Computed values

NiSbAs (Pmn2_1, #31) by GGA-PBEsol (remark: without LO-TO splitting) -> ω_max(Γ) 268 cm-1
LuBiO4 (I41/a) by GGA-PBEsol -> ω_max(Γ) of the simulation cell 619.0 cm-1
SiO2 (C2/c), Nb substituting for Si (site 1 of 2), 1 in 18 by r²SCAN+rVV10 -> substitutional energy 2.9 eV
Cu8Sb (I4/mmm, #139), (100) surface plane, 7.8 Å film by PET-MAD-S 1.6 (machine-learned potential) -> surface energy 1.5 J/m²
Zr5In (Cmmm), (010) surface, 13.6 Å film by HISS (remark: doubtful: it includes the strain energy of another functional's geometry) -> surface energy 1.9 J/m²
BaGeAsP (I212121) by GGA-PBEsol -> formation energy from the elements -0.6 eV per atom
Ga2Ag7Au2 (C2/m, #12), (010) surface plane, 12.0 Å film by vdW-DF-C09 -> WF 4.3 eV
Ga2Y6Se9S3 (P1, #1) by GGA-PBEsol -> energy relative to the composition-weighted average of Y3GaS6 and Y3GaSe6 in their Cmc21 forms 1.182 meV/atom
TaHfB4 (P6/mmm, #191), neutral Ta_Hf center, 54-atom cell by r²SCAN -> N(E) within ~0.4 eV of EF 0.236 states/eV per atom
Ag2ScSb (P4/mmm, #123), Nb_Sc center, 1 in 8 by HSEsol -> N(E) within ~0.4 eV of EF 0.257 states/eV per atom
BiPt6Mg (P4/mmm, #123), neutral v_Mg center, 32-atom cell by BEEF-vdW -> N(E) within ~0.4 eV of EF 0.613 states/eV per atom
Mn3Co2O8 (C2/m, #12), neutral v_Mn center (site 1 of 2), 26-atom cell by HSE -> avg. 1NN radial relaxation around the defect (+ outward, − inward) 0.217 angstrom, maximum host-atom displacement 0.386 angstrom
PtHf10Sb5 (C2, #5), neutral v_Hf center (15-fold site), 32-atom cell by TM -> N(E) within ~0.4 eV of EF 0.712 states/eV per atom
Rb8Na4Bi3As (Imm2) by r²SCAN -> calculated energy gap 0.3 eV
Ni2Co (C2/c, #15), (110) surface plane, 10.6 Å film by r²SCAN+rVV10 -> total magnetic moment per atom 1.2 Bohr magnetons per atom
CaGa2Al2 (P4/nmm), (100) surface, 4.3 Å film by HSE -> calculated energy gap 0.0 eV
Al5InAs6 (P-4m2, #115), C_As center (site 2 of 3), 1 in 12 by TASK (remark: doubtful) -> M_tot per cell 0.159 μ_B, maximum site-projected spin moment 0.038 μ_B
Ni2Co6Fe, (001)-cut slab, about 10 Å thick (on the ordered crystal's own axes) by PBEsol+DMFT -> calculated energy gap 0.0 eV
PtTa4 (I4/m, #87) by HISS -> N(E) within ~0.4 eV of EF 0.533 states/eV per atom
Au2SrBaAsP (C222_1, #20) by HSE -> N(E) within ~0.4 eV of EF 0.121 states/eV per atom, energy relative to the composition-weighted average of BaSrAu2P2 and BaSrAu2As2 in their I-4m2 forms 2.722 meV/atom
CdI2-type HfSe2 by HISS -> calculated max. energy gap near EF 1.508 eV, calculated E_LUMO − E_HOMO 1.508 eV; vs experiment: band gap 1.1 eV
SnCaO3 (R-3, #148), S_O center, 1 in 24 by B3LYP -> calculated max. energy gap near EF 4.426 eV, calculated E_LUMO − E_HOMO 4.426 eV; vs experiment: undoped SnCaO3 (R-3): band gap 4.4 eV (powder, optical absorption)
wurtzite CuH, (11-20) surface plane, 8.5 Å film by HSE -> calculated minimum direct energy gap 2.000 eV
InSbS (C2/m, #12), Te_S center, 1 in 12 by r²SCAN+D3(BJ)-ATM -> substitutional energy 0.7 eV
AlRu2Nb (Fm-3m, #225) by vdW-DF-cx -> N(E) within ~0.4 eV of EF 0.126 states/eV per atom
PdNb (P4/mmm, #123), (101) surface plane, 11.5 Å film by PET-MAD-S 1.6 (machine-learned potential) -> surface energy 2.2 J/m²
Y2NbVSe8 (I-4) by CAM-B3LYP -> calculated energy gap 3.6 eV
CsC (Pnma, #62), P_C center (6-fold site), 1 in 16 by r²SCANh -> calculated max. energy gap near EF 2.049 eV, calculated E_LUMO − E_HOMO 1.092 eV, M_tot per cell 1 μ_B, maximum site-projected spin moment 0.264 μ_B
Mo2TiHfN4 (C2/m, #12) by DFT-LDA -> N(E) within ~0.2 eV of EF 0.429 states/eV per atom
TiCo7Ni (Imm2) by EAM (force field) -> B0 165 GPa
Al2Mn3Si3 (P-1, #2), Sb_Si center (next to 1 Al and 6 Mn), 1 in 12 by r²SCAN (remark: doubtful) -> lattice constant a 4.678 angstrom, b-axis lattice constant 6.457 angstrom, cell length c 7.637 angstrom, average bond length at the dopant site (7 nearest neighbors) 2.534 angstrom, change in average atomic volume 3.661 %
Nb2Cu3O8 (P-1, #2) by PBEsol+DMFT (remark: not the ground state) -> maximum long-time d-shell magnetic moment in the paramagnetic phase 0.932 μ_B, largest instantaneous d-shell magnetic moment 0.980 μ_B